First-principles data

[DFT (r2SCAN)] diamond cubic Si (Fd-3m): average volume per atom = 20.2 Å³/atom [measured: volume 20.02 Å³/atom (298 K, diffraction)]
[DFT (r2SCAN)] behierite (BO4Ta): average volume per atom = 8.8 Å³/atom [measured: volume 8.82 Å³/atom (diffraction)]
[PET-OMat-S (machine-learned potential)] N4Ti3Zr (Cmmm, No. 65): average volume per atom = 10.3 Å³/atom
[DFT (PBEsol)] HfS8Zr3 (R-3m, No. 166): average volume per atom = 18.4 Å³/atom
[DFT (PBEsol)] akimotoite (magnesium metasilicate) (R-3, No. 148), uniaxially strained by -2% along [0001]: average volume per atom = 8.7 Å³/atom [measured: unstrained MgSiO3 (R-3): volume 8.75 Å³/atom (diffraction)]
[DFT (r2SCAN)] As4GeHfSn2 (Cm, No. 8): average volume per atom = 29.1 Å³/atom
[SevenNet-0 (machine-learned potential)] CdMgO4Zn2 (P3m1, No. 156), P3m1-type order, 10% pairs of dissimilar atoms: average volume per atom = 13.4 Å³/atom
[Stillinger-Weber (force field)] ZnCdSeTe (P3m1), -1% biaxial strain in the (11-20) plane: average volume per atom = 27.7 Å³/atom
[PET-OMAD-S (machine-learned potential)] tetragonal germania, uniaxially strained by -1.2% along [001]: average volume per atom = 9.4 Å³/atom [measured: unstrained GeO2 (P42/mnm): volume 9.22 Å³/atom (diffraction)]
[DFT-LDA] Co6FeMn (P4/mmm, No. 123), uniaxially strained by -2.4% along [110]: average volume per atom = 9.6 Å³/atom
[DFT (r2SCAN)] HfNb3O8 (Immm), at 3 GPa: average volume per atom = 11.8 Å³/atom
[DFT (PBE)] Mn2FeGe (Ama2), -4.5% uniaxial strain along [001]: average volume per atom = 11.7 Å³/atom
[DFT (PBEsol)] FePt3 (R-3m, No. 166): average volume per atom = 14.3 Å³/atom [measured: FePt3 (Pm-3m): volume 14.42 Å³/atom (diffraction)]
[DFT (PBEsol)] N4Nb3Ta (Pmm2, No. 25): average volume per atom = 10.6 Å³/atom
[MS2] hexagonal hafnium diboride, at a pressure of 4 GPa: average volume per atom = 9.6 Å³/atom [measured: HfB2 (P6/mmm) at ambient pressure: volume 9.90 Å³/atom (diffraction)]
[LDA+U] Al4O5 (Cmcm, No. 63): average volume per atom = 10.0 Å³/atom